- In$_{3}$Al$_{2}$P$_{5}$ (space group R3m), (11-20) biaxial strain, ε$_{∥}$ = -3%, ε$_{⊥}$ = 0: optPBE-vdW hole mass (harmonic mean over directions) 0.278 m_e
- Cd$_{3}$SnS$_{3}$Se (space group P4/mmm): PET-MAD-S 1.6 (machine-learned potential) shear modulus (Hill average) 30.70 GPa, Young's modulus (Hill average) 79.75 GPa, elastic constant C11 120.0 GPa, elastic constant C12 41.14 GPa, elastic constant C13 39.88 GPa, elastic constant C33 113.7 GPa
- La$_{2}$CdPtO$_{6}$ (space group R-3), +2.4% uniaxial deformation along [1-100]: r2SCAN meta-GGA energy relative to the unstrained cell 2.798 meV/atom, uniaxial stress, positive in tension 2.866 GPa
- BaCaGeS₄ (space group P2₁/m, monoclinic): DFT-LDA (remark: doubtful: it includes the strain energy of another functional's geometry) formation energy -1.61 eV per atom
- η-AuSn$_{4}$ (space group Ccce), +3.6% uniaxial deformation along [100]: r2SCAN meta-GGA volume 25.8 Å³ per atom [expt.: unstrained AuSn4 (Aea2): volume = 24.84 Å³/atom (diffraction)]
- NaGeBi (space group P6$_{3}$mc): DFT (PBEsol) calculated band gap 0.00 eV
- BaMn$_{2}$PAs (space group I4mm): r2SCAN meta-GGA density of states within about 0.2 eV of the Fermi level 0.603 states/eV per atom, spin polarisation near the Fermi level -21.38 %, largest spin moment on one atom 2.129 μB
- Mg$_{6}$S$_{5}$Se (space group C2/m): DFT (PBEsol) transverse speed of sound in a polycrystal 4.207 km/s, elastic Debye temperature 530.5 K